DFT results

LAK predicts that ZrAlB4 (Pmmm, orthorhombic) ((001) biaxial strain ε = +1% (a {10-10} plane of the underlying hexagonal structure)) has a mean density of states in a window of roughly ±0.4 eV centred on EF of 0.157 states/eV per atom. DFT-r2SCAN gives Hf3AlC (Cmcm, orthorhombic) an atomic volume of 17.3 Å³/atom. MACE-MPA-0 (machine-learned potential) gives the (110) facet of AgPbSn (Fmmm, orthorhombic) (4.9 Å thick) a surface formation energy of 0.39 J/m2. DFT-PBE predicts that the (10-10) surface of V3CN2 (P-3m1) (10.1 Å film) has a work function Φ of 4.21 eV. DFT-r2SCAN gives the (10-10) facet of ZrN (P6_3/mmc, hexagonal) (5.5 Å thick) a mean density of states in a window of roughly ±0.2 eV centred on EF of 0.350 states/eV per atom. DFT-r2SCAN predicts that the (11-20) surface of MgHgZnTe3 (P3m1) (4.5 Å film) has a CBM depth below vacuum of 3.24 eV. DFT-PBE predicts that Ga3Al2As4Sb (Imm2, orthorhombic) has a formation energy of -0.33 eV per atom. DFT (LDA) gives the (11-20) facet of AgGaO2 (P3m1, trigonal) (6.2 Å thick) a CBM depth below vacuum of 5.50 eV. DFT-r2SCAN predicts that YCuAs2 (P4/nmm) has a cell parameter a of 3.887 angstrom and a length of lattice vector c of 9.920 angstrom. As measured, it has a = 3.888, c = 9.881 Å (293 K, diffraction). DFT-PBEsol predicts that Al substituting for Si in WGeSi (I4mm) (1 in 9) has a substitution energy of 0.05 eV. DFT-PBEsol predicts that the (010) facet of InGaN2 (Cm, monoclinic) (5.0 Å thick) has a mean nearest-neighbour distance of 1.947 angstrom, a slab thickness between the outermost nuclei of 3.616 angstrom and a min. internuclear distance of 1.856 angstrom. DFT (LDA) gives the (110) facet of NbRu2Al (P4/mmm, tetragonal) (6.5 Å thick) a surface formation energy of 2.65 J/m2.